trigonal Ba1 O9 Pb2 Ti3 (space group P3m1)
functional: DFT (PBE)
volume: 13.1 Å³/atom

tetragonal O6 Pb1 Sr1 Ti1 Zr1 (space group I-4)
functional: DFT (PBE)
volume: 13.3 Å³/atom

monoclinic Ge2 N8 Si3 Sn1 (space group Pm)
functional: DFT (r2SCAN)
volume: 12.0 Å³/atom

monoclinic Al1 Ga1 In2 N6 Sc2 (space group C2)
functional: SevenNet-l3i5 (machine-learned potential)
volume: 11.4 Å³/atom

monoclinic I6 Pb1 Sr1 Tl2 (space group C2/m)
functional: DFT (PBEsol)
volume: 40.4 Å³/atom

cubic ordered Mg<sub>0.25</sub>Cd<sub>0.75</sub>O (space group Pm-3m)
functional: DFT (PBE)
volume: 12.9 Å³/atom

B2NP (space group P3m1)
functional: DFT (PBE)
volume: 8.9 Å³/atom

monoclinic Al2 La1 Lu5 O12 (space group Cm)
functional: DFT (PBE)
volume: 13.2 Å³/atom

monoclinic Ge4 Ni1 Pd6 Pt1 Si4 (space group Cm)
functional: MACE-MPA-0 (machine-learned potential)
volume: 15.3 Å³/atom

monoclinic Ca1 Mg1 O4 (space group P2<sub>1</sub>/c)
functional: DFT (PBEsol)
volume: 11.0 Å³/atom

rhombohedral SbI3 (space group R-3)
functional: DFT-LDA
volume: 38.9 Å³/atom
experiment: volume = 42.20 Å³/atom (diffraction)

orthorhombic Al1 As2 Ga2 Sb1 (space group Imm2)
functional: DFT (PBEsol)
volume: 24.9 Å³/atom

KNaTe (space group F-43m)
functional: SCAN
volume: 38.9 Å³/atom
experiment: KNaTe (Pnma): volume = 33.78 Å³/atom (diffraction)

orthorhombic As3 Ga1 In3 P1 (space group Pmm2)
functional: DFT (r2SCAN)
volume: 26.3 Å³/atom

CSi5 (space group C2/m)
functional: DFT (PBE)
volume: 16.5 Å³/atom

orthorhombic Cl1 K2 P1 Pb1 (space group Cmmm)
functional: PW91
remark: doubtful: the k-mesh, or the interpolation on it, may be too coarse
volume: 34.6 Å³/atom